Calculated properties

[DFT-PBEsol] BaSe (P6_3/mmc): E_form = -2.02 eV atom⁻¹ [experiment: BaSe (Fm-3m): formation enthalpy -378.7 kJ/mol (powder, 298.15 K, aqueous solution calorimetry)]
[MS-PBEl] Fe3PdP (Pm-3m): E_form = 0.39 eV atom⁻¹
[LAK] ordered ZrPtGa0.5Al0.5 (P-6m2) (remark: doubtful: it includes the strain energy of another functional's geometry): E_form = -1.00 eV atom⁻¹
[DFT-HSE06] Zn2AuCa2 (Immm): E_form = -0.43 eV atom⁻¹
[DFT-HSE06] Ga2PtRhTi2 (P-6m2) (remark: doubtful: it includes the strain energy of another functional's geometry): E_form = -0.91 eV atom⁻¹
[DFT-r2SCAN] In2Fe2LaB (P4/mmm): E_form = -0.01 eV atom⁻¹
[WC] SnZn2 (Fm-3m): E_form = 0.30 eV atom⁻¹
[DFT-PBEsol] La5Te (P4/mmm): E_form = -0.42 eV atom⁻¹
[DFT-HSE06] ScPd2Si2 (I4/mmm): E_form = -0.95 eV atom⁻¹
[r2SCAN+D3(BJ)] Au5La (P6/mmm): E_form = -0.48 eV atom⁻¹
[DFT-r2SCAN] Ga2CuAgS2Te2 (C2): E_form = -0.46 eV atom⁻¹
[MACE-MPA-0 (machine-learned potential)] NiPtIrHf (Pmmm): E_form = -0.83 eV atom⁻¹
[r2SCAN+D3(BJ)+SOC] ordered GaAs0.6Sb0.4 (R3m): E_form = -0.31 eV atom⁻¹
[RPA@r2SCAN] VAlO4 (F-43m): E_form = -2.68 eV atom⁻¹
[DFT-PBEsol] CdS (R3m): E_form = -0.65 eV atom⁻¹ [experiment: CdS (P63mc): formation enthalpy -148.8 kJ/mol (powder, 298 K, oxide melt drop solution calorimetry)]
[MACE-MPA-0 (machine-learned potential)] Ba2Au4ZnGaIn2 (C222): E_form = -0.53 eV atom⁻¹
[DFT-HSE06] ordered Mg0.2Hg0.8O (I-4): E_form = -0.62 eV atom⁻¹
[GAM] PbZnAg2Se4 (I-4): E_form = -0.21 eV atom⁻¹
[DFT (LDA)] CuZnSc4Mg4 (Cmmm) (remark: doubtful: it includes the strain energy of another functional's geometry): E_form = -0.12 eV atom⁻¹
[SCAN+rVV10] Ta2YSi2C (P4/mmm): E_form = -0.57 eV atom⁻¹
[DFT-r2SCAN] Ti3NbAl2 (P-3m1): E_form = -0.37 eV atom⁻¹
[SevenNet-l3i5 (machine-learned potential)] SnTi2O6 (P-31m): E_form = -2.52 eV atom⁻¹
[r2SCAN+rVV10] ordered Sn0.25Ge0.75O2 (Cmmm) (remark: doubtful: it includes the strain energy of another functional's geometry): E_form = -1.92 eV atom⁻¹
[DFT-r2SCAN] Li3As (P6_3/mmc): E_form = -0.85 eV atom⁻¹ [experiment: formation enthalpy -340 kJ/mol]
[DFT-r2SCAN] CuMoCo (P4/nmm): E_form = 0.27 eV atom⁻¹
[PET-OMAD-S (machine-learned potential)] AuCaSi (Pmma): E_form = -0.60 eV atom⁻¹
[RPA@r2SCAN] CrSi2 (I4/mmm): E_form = -0.27 eV atom⁻¹ [experiment: CrSi2 (P6222): formation enthalpy -80 kJ/mol, or -0.276 eV/atom (298 K)]
[DFT-HSE06] NiIrCaSi2 (I-4m2): E_form = -0.80 eV atom⁻¹
[DFT (LDA)] Al2ZrSi2 (P-3m1): E_form = -0.27 eV atom⁻¹
[r2SCAN+D3(BJ)] Lu4Sr2BaO9 (R3): E_form = -3.56 eV atom⁻¹
[DFT (LDA)] ringwoodite (Mg2SiO4): E_form = -3.25 eV atom⁻¹ [experiment: formation enthalpy -2133.2 kJ/mol (γ (spinel), 298 K, assessed from calorimetry and phase equilibria)]
[PET-OMAD-S (machine-learned potential)] AlMo3Nb3Ta (R3): E_form = -0.08 eV atom⁻¹